We ran revPBE+D3(BJ) on Sb8Te9 (R-3m) and found that its mean atomic volume is 30.8 Å³/atom. Experiment gives it a volume of 31.85 Å³/atom (293 K, diffraction).
We ran DFT (LDA) on CdCuAl4O8 (F-43m) and found that its maximum spin magnetic moment on a single atom is 0.580 μ_B.